Simulation summary

CoBe5 (F-43m) by PBE → bulk modulus K 150 GPa
MgHfSn intermetallic (P63/mmc) by r2SCAN → bulk modulus K 86 GPa
PaScC2 (protactinium scandium carbide) (I41/amd) by r2SCAN → bulk modulus K 160 GPa
D019 Fe3Ga by PBE → bulk modulus K 166 GPa
HoSeF (Pnma) by r2SCAN+rVV10 → bulk modulus K 86 GPa
Lu2Hf2BS3 (P-3m1) by PBE → bulk modulus K 120 GPa
V3Mo2GaC4 (P63/mmc) by r2SCAN → bulk modulus K 258 GPa
EuZrP2 (R-3m) by r2SCAN → bulk modulus K 88 GPa
RbNaCu2O4 (rubidium sodium copper oxide) (P21/m) by r2SCAN+rVV10 → bulk modulus K 41 GPa
PrOs2Si2 (praseodymium osmium silicide) (I4/mmm) by PBE → bulk modulus K 146 GPa
Eu3Sn (Pm-3m) by r2SCAN → bulk modulus K 30 GPa
NaCrSi2O6 (C2/c) by PBE → bulk modulus K 118 GPa; vs measured: bulk modulus 134 GPa (with a fitted pressure derivative of 2.0, by high-pressure x-ray diffraction, on a single crystal)
Ni2CuB (nickel copper boride) (Cmcm) by r2SCAN → bulk modulus K 221 GPa
thallium antimony telluride (P-1) by r2SCAN+rVV10 → bulk modulus K 22 GPa
PdZrS2 (palladium zirconium sulfide) (P3m1) by r2SCAN → bulk modulus K 102 GPa
KRu2P2 (potassium ruthenium phosphide) (I4/mmm) by r2SCAN → bulk modulus K 55 GPa
Sm5Mg4N7S4 (P4/mmm) by r2SCAN+rVV10 → bulk modulus K 86 GPa
TiO2 (P-31m), no spin by r2SCAN+U → bulk modulus K 236 GPa; vs measured: TiO2 (rutile, P42/mnm): bulk modulus 215.5 GPa (adiabatic, ultrasonic)
VGeSi (P3212) by r2SCAN → bulk modulus K 164 GPa
magnesium cyanamide (P63/mmc) by r2SCAN → bulk modulus K 106 GPa
LaHf2TaN5 (lanthanum hafnium tantalum nitride) (Cmcm) by PBE → bulk modulus K 214 GPa
TaVOs4Ga2 (P4/mmm) by PBE → bulk modulus K 269 GPa
LiBO (Imma) by PBE → bulk modulus K 147 GPa
NiSiP4 (P21212), no spin by r2SCAN → bulk modulus K 132 GPa